When PbV2O6 (Pnma) is measured, the formation enthalpy is -1842 kJ/mol (room-temperature solution calorimetry). When lead metavanadate (space group #12) is calculated with r2SCAN+rVV10, the formation enthalpy is -2.31 eV atom⁻¹. We ran r2SCAN on MgNiCu₄ (space group #65) and found that its formation enthalpy is -0.02 eV atom⁻¹. We ran HSE06 on NaIn(CO₃)₂ (space group #61) and found that its volume is 11.8 A^3/atom. We ran r2SCAN+rVV10 on RbAgSb₂Te₄ (space group #166) (remark: without LO-TO splitting) and found that its highest phonon wavenumber at q = 0 (without LO–TO splitting) is 163 cm-1. We ran r2SCAN, of the electrons alone, at long wavelengths on Tl2HfSe3 (space group C2/m) and found that its refractive index anisotropy (Δn) is 0.124 and its refractive index n is 3.150. When Au₂(SO₄)₃ (space group #112) is calculated with r2SCAN+rVV10, the formation enthalpy is -0.91 eV atom⁻¹. When CuAgSn (space group Pnma) is calculated with r2SCAN, the magnetic moment per atom is 0.00 μB per atom. We ran r2SCAN on Sc₃BeAl₃Ge₂ (space group #189) and found that its density is 4.05 g cm⁻³, its energy above the convex hull of competing phases is 17 meV atom⁻¹, its atomization energy per atom is 4.44 eV atom⁻¹ and its density of states at the Fermi level is 0.38 per eV per atom.